Simulation summary

HSE06 predicts that Lu2Si2O7 (space group C2/m) (at 12 GPa) has a calculated minimum vertical band gap of 6.710 eV. Experimentally, Lu2Si2O7 (C2/m) at ambient pressure has an optical gap of 7.15 eV (10 K, exciton peak in synchrotron VUV luminescence excitation).
r2SCAN+D3(BJ) predicts that the cesium lithium telluride CsLiTe (space group P-6m2) has a calculated minimum vertical band gap of 2.421 eV.
TPSSh gives ScRhTe (space group F-43m) (+2.25% biaxial strain in the (001) plane, other dimensions held) a calculated minimum vertical band gap of 0.675 eV, an E(ε) − E(0) of 15.10 meV per atom and an average of the two in-plane principal stresses (tension taken as positive) of 5.450 GPa.
PBEsol predicts that ordered In0.25Ga0.75N (space group Pmm2) (at 16 GPa) has a calculated minimum vertical band gap of 1.229 eV. Experimentally, In0.25Ga0.75N (alloy, P63mc) has a band gap of 2.55 eV (film, 105 nm, 295 K, optical transmission).
r²SCAN gives zinc-blende BeO a calculated minimum vertical band gap of 8.486 eV. Experimentally, BeO (wurtzite, P63mc) has a band gap of 10.63 eV (77 K, direct).
r²SCAN gives CsTiO6Cl (space group P312) (-2.4% biaxial strain in the (0001) plane) a calculated minimum vertical band gap of 2.074 eV.
vdW-DF-cx gives Mg3Te2S (space group Cc) (at 1 GPa) a calculated minimum vertical band gap of 2.469 eV.
r2SCAN+D3(BJ)-ATM predicts that Rb2Li2ThO4 (space group C2/m) has a calculated minimum vertical band gap of 4.510 eV.
B3PW91 predicts that MgCu2SiS2Se2 (space group Fmm2) has a calculated minimum vertical band gap of 2.748 eV.
HSE06 predicts that the indium phosphide InP has a calculated minimum vertical band gap of 1.368 eV. In experiments on it, the band gap is 1.35 eV (cubic (-43m)).
r²SCAN predicts that chalcopyrite CdSnAs2 (space group I-42d) (+3% uniaxial strain along [110], other dimensions held) (remark: doubtful: the gap is so narrow that the bands may be crossed or inverted) has a calculated minimum vertical band gap of 0.082 eV. Experimentally, unstrained CdSnAs2 (chalcopyrite, I-42d) has a band gap of 0.26 eV.
HSE06 predicts that the francium gallium oxide FrGaO2 (space group I-42d) has a calculated minimum vertical band gap of 4.520 eV.